DFT results

rhombohedral LiSbO3 (R-3) was studied in DFT-r2SCAN, where its ρ_calc equals 5.217 g/cm3, its mean NN distance equals 1.993 Å, its lattice parameter a equals 5.206 Å, its cell length c equals 14.38 Å and its average distance between Sb and its 6 nearest neighbours equals 1.997 Å. Experimentally, it has c = 14.57 Å (powder).
Within DFT-r2SCAN, monoclinic Mg4ZnCd2O7 (Cm) is found to have a ρ_calc of 5.602 g/cm3, a mean NN distance of 2.093 Å, a lattice parameter a of 9.887 Å, a b-axis lattice constant of 4.397 Å, a cell length c of 6.872 Å and a conventional unit-cell parameter β of 97.73 degrees.
Within DFT-PBE, IrPt3Ag4 (P-6m2) is found to have a ρ_calc of 15.38 g/cm3, a mean NN distance of 2.784 Å, a lattice parameter a of 5.589 Å, a cell length c of 4.826 Å, an average distance between Ir and its 12 nearest neighbours of 2.845 Å and an average distance between Pt and its 12 nearest neighbours of 2.849 Å.
Within DFT-r2SCAN, rhombohedral Si7C (R3) is found to have a ρ_calc of 2.730 g/cm3, a mean NN distance of 2.091 Å, a lattice parameter a of 8.825 Å, a cell length c of 5.643 Å, an average distance between Si and its 4 nearest neighbours of 2.316 Å and an average distance between C and its 4 nearest neighbours of 1.980 Å.
Within PBE+D3(BJ), monoclinic Se2S (C2) is found to have a ρ_calc of 4.404 g/cm3, a mean NN distance of 2.269 Å, a lattice parameter a of 6.895 Å, a b-axis lattice constant of 4.241 Å, a cell length c of 4.900 Å and a conventional unit-cell parameter β of 91.25 degrees.
Within DFT-PBEsol, orthorhombic Mg6SiSn2 (Immm) is found to have a ρ_calc of 3.164 g/cm3, a mean NN distance of 2.796 Å, a lattice parameter a of 4.674 Å, a b-axis lattice constant of 6.607 Å, a cell length c of 13.98 Å and an average distance between Sn and its 8 nearest neighbours of 2.899 Å.
LaY3Al4O12 (Im-3m) was studied in DFT-PBE, where its ρ_calc equals 5.609 g/cm3, its mean NN distance equals 2.021 Å, its lattice parameter a equals 7.476 Å, its average distance between La and its 12 nearest neighbours equals 2.668 Å and its average distance between Y and its 12 nearest neighbours equals 2.635 Å.
Within DFT (LDA), trigonal CdZn5S3O3 (P3m1) is found to have a ρ_calc of 5.205 g/cm3, a mean NN distance of 2.051 Å, a lattice parameter a of 3.529 Å, a cell length c of 17.26 Å, an average distance between O and its 4 nearest neighbours of 2.071 Å and an average distance between S and its 4 nearest neighbours of 2.261 Å.
monoclinic SnGeSi4O12 (C2) was studied in DFT-PBE, where its ρ_calc equals 3.221 g/cm3, its mean NN distance equals 1.657 Å, its lattice parameter a equals 14.41 Å, its b-axis lattice constant equals 4.975 Å, its cell length c equals 9.119 Å and its conventional unit-cell parameter β equals 128.6 degrees.
Within r2SCAN+D3(BJ), monoclinic Hg3Sb2S2Cl8 (C2/m) is found to have a ρ_calc of 4.967 g/cm3, a mean NN distance of 2.505 Å, a lattice parameter a of 12.97 Å, a b-axis lattice constant of 7.432 Å, a cell length c of 9.134 Å and a conventional unit-cell parameter β of 115.1 degrees.
orthorhombic KNaTaNbO6 (Pmm2) was studied in DFT-PBE, where its ρ_calc equals 5.547 g/cm3, its mean NN distance equals 2.098 Å, its lattice parameter a equals 5.641 Å, its b-axis lattice constant equals 5.643 Å, its cell length c equals 4.062 Å and its average distance between K and its 12 nearest neighbours equals 2.847 Å.
Within DFT-PBEsol, tetragonal HfZr3Si4Se4 (I4mm) is found to have a ρ_calc of 6.789 g/cm3, a mean NN distance of 2.663 Å, a lattice parameter a of 5.055 Å, a cell length c of 16.86 Å, an average distance between Zr and its 9 nearest neighbours of 2.801 Å and an average distance between Hf and its 9 nearest neighbours of 2.794 Å.